Calculations on Ag2MnPbSe4 [I-42m] with LDA yield a density of electronic states g(E) within roughly 0.2 eV on either side of the Fermi level of 0.488 states/eV per atom, a spin polarisation near the Fermi level of 36.80 % and a highest spin magnetic moment among all atomic sites of 3.572 μB.
With rVV10, we obtain for Na2HfI6 [R-3] a reciprocal of the direction-averaged inverse hole effective mass of 0.521 m_0, a G_Hill of 7.78 GPa, a VRH-averaged elastic modulus E of 19.84 GPa, a C11 of 26.94 GPa and a C12 of 10.13 GPa.
With r2SCAN+D3(BJ), we obtain for TaTi2 [Cmmm] a density of electronic states g(E) within roughly 0.2 eV on either side of the Fermi level of 1.925 states/eV per atom.
With HSEsol, we obtain for rhombohedral ScSnSbTe₄ [R3m] (+1% uniaxial strain parallel to [0001]) a calculated minimum direct band gap of 0.727 eV.
Calculations on rhombohedral Ti₂NbMo₃N₆ [R3] with r²SCAN yield a heat of formation of -1.03 eV/atom.
With GGA-PBEsol, we obtain for hexagonal SrNi₂Ga₃ [P6/mmm] an incompressibility of 96 GPa.
Calculations on rock-salt cadmium monosulfide ((110)-plane biaxial strain: -0.5%) with rVV10 yield a softest optical mode frequency at q = 0 (negative if unstable) of 122.8 cm-1.
Calculations on rhombohedral MgLu₂IrO₆ [R-3] with GGA-PBEsol yield an average volume per atom of 11.6 Å³ per atom.
Calculations on monoclinic Ag₂ZnSiS₂Te₂ [C2] with B3LYP yield a calculated minimum direct band gap of 1.744 eV, a G_Hill of 18.06 GPa, a VRH-averaged elastic modulus E of 47.21 GPa, a ν_VRH of 0.307, a polycrystalline longitudinal sound velocity of 3.644 km s⁻¹ and a transverse wave speed cT in a polycrystalline solid of 1.922 km s⁻¹.
With HSE, we obtain for Ag2In [Fd-3m] an average volume per atom of 20.5 Å³ per atom.
With GGA-PBEsol, we obtain for hexagonal YCuSn [P6₃mc] (lattice fixed to that of ZrCuSn) (remark: without LO-TO splitting) an ω_max(Γ) of 239 cm-1.
Calculations on orthorhombic ScV₅ [Cmmm] with WC yield a density of electronic states g(E) within roughly 0.2 eV on either side of the Fermi level of 1.574 states/eV per atom.
With r2SCAN+D3(BJ), we obtain for 2H-tantalum disulphide (-1.5% uniaxial strain parallel to [11-20]) a softest optical mode frequency at q = 0 (negative if unstable) of 25.22 cm-1.
With MACE-MPA-0 (machine-learned potential), we obtain for Ti4SnC2Se [P-6m2] a G_Hill of 106.6 GPa, a VRH-averaged elastic modulus E of 262.7 GPa, a C11 of 310.6 GPa, a C12 of 102.2 GPa, a C13 of 88.12 GPa and a C33 of 293.6 GPa.
With MACE-MPA-0 (machine-learned potential), we obtain for orthorhombic HfZrPt₂Ga₄ [Amm2] (remark: without LO-TO splitting) an ω_max(Γ) of 228 cm-1.
Calculations on SrNb2Si2C [P4/mmm] with HSE yield a density of electronic states g(E) within roughly 0.2 eV on either side of the Fermi level of 0.308 states/eV per atom, a G_Hill of 84.28 GPa, a VRH-averaged elastic modulus E of 210.6 GPa, a C11 of 299.8 GPa, a C12 of 113.8 GPa and a C13 of 60.47 GPa.
With GGA-PBEsol, we obtain for LiGaSi2O6 [C222] a heat of formation of -2.57 eV/atom.
With PET-OMAD-S+D3(BJ) (machine-learned potential), we obtain for tetragonal SiC (carborundum) [P4₂/mnm] a softest optical mode frequency at q = 0 (negative if unstable) of 134.7 cm-1.
Calculations on cubic RuAl₂ [Fm-3m] with r²SCAN yield an average volume per atom of 16.4 Å³ per atom.
Calculations on TiCu2Ir [Fm-3m] with HSE yield an average volume per atom of 13.3 Å³ per atom.
Calculations on kesterite-type Li₂CuPS₄ with GGA-PBEsol yield a calculated bandgap of 2.06 eV.
Calculations on AuSn2 [R-3m] with GGA-PBEsol yield a resistivity ρ at 300 K of 15.7 μΩ cm. Experimentally, AuSn2 (Pbca) has a resistivity of 33.3 μΩ cm (298 K).
With GGA-PBEsol, we obtain for tetragonal CaZn₃Ga [I4mm] a C33 of 100.4 GPa, a C44 of 31.12 GPa, a directionally averaged bare plasma frequency of 6.739 eV, an intraband plasma energy for polarisation parallel to the basal plane of 6.535 eV, a c-axis unscreened plasma energy of 7.129 eV and a (ρλ)_avg over directions of 9.912 10⁻¹⁶ Ω m².
With PBEsol+D4+SOC, we obtain for trigonal GaB₂NSb₂ [P3m1] a density of electronic states g(E) within roughly 0.2 eV on either side of the Fermi level of 0.079 states/eV per atom.
Calculations on chalcopyrite copper aluminium disulphide [I-42d] ((110)-plane biaxial strain: +3%) with HSE yield a lattice parameter a of 5.367 Å, a c lattice constant of 10.79 Å, a D_calc of 3.309 g/cm3, an average nearest-neighbor distance ⟨dNN⟩ of 2.296 Å, a smallest first-neighbour distance of aluminum of 2.277 Å and a d_max from Al to its first coordination shell of 2.295 Å. When unstrained CuAlS2 (I-42d) is measured, a = 5.323 Å. When unstrained CuAlS2 (chalcopyrite, I-42d) is measured, the density is 3.47 g/cm³.
With GFN1-xTB (tight binding), we obtain for Ga7P3As3Sb [R3m] a G_Hill of 28.41 GPa, a VRH-averaged elastic modulus E of 73.80 GPa, a C11 of 102.5 GPa, a C12 of 46.02 GPa, a C13 of 33.61 GPa and a C33 of 119.3 GPa.
Calculations on TlCdInI2Br4 [C2] with HSE yield a calculated minimum direct band gap of 3.143 eV.
Calculations on tetragonal Ag₂Cu₂BiSb [P-4m2] with HISS yield an average volume per atom of 20.4 Å³ per atom.
Calculations on triclinic AsOF [P-1] with r2SCAN+D3(BJ) (remark: without LO-TO splitting) yield an ω_max(Γ) of 711 cm-1.
Calculations on monoclinic VPb₂Br₆ [C2/m] with HSE12s yield a magnetic moment of 0.33 μ_B/atom.
With GGA-PBEsol, we obtain for tetragonal Cu₃Pt [I4/mmm] a phonon-induced electrical resistivity parallel to the basal plane at 300 K of 2.902 μΩ cm, a phonon-limited resistivity along the c axis at 300 K of 2.550 μΩ cm, an electron-phonon interaction constant lambda of 0.101 and an electron mean free path at 300 K of 35.32 nm. In the lab, Cu3Pt (disordered fcc (A1), Fm-3m) shows a resistivity of 1.8 μΩ cm (298 K, phonon part only, residual resistivity subtracted).
With r²SCAN, we obtain for trigonal La₂N [P-3m1] a D_calc of 6.095 g/cm3, an average nearest-neighbor distance ⟨dNN⟩ of 2.549 Å, a lattice parameter a of 3.683 Å, a c lattice constant of 6.768 Å and an average nearest-neighbor distance at the 3-coordinate La site of 2.549 Å.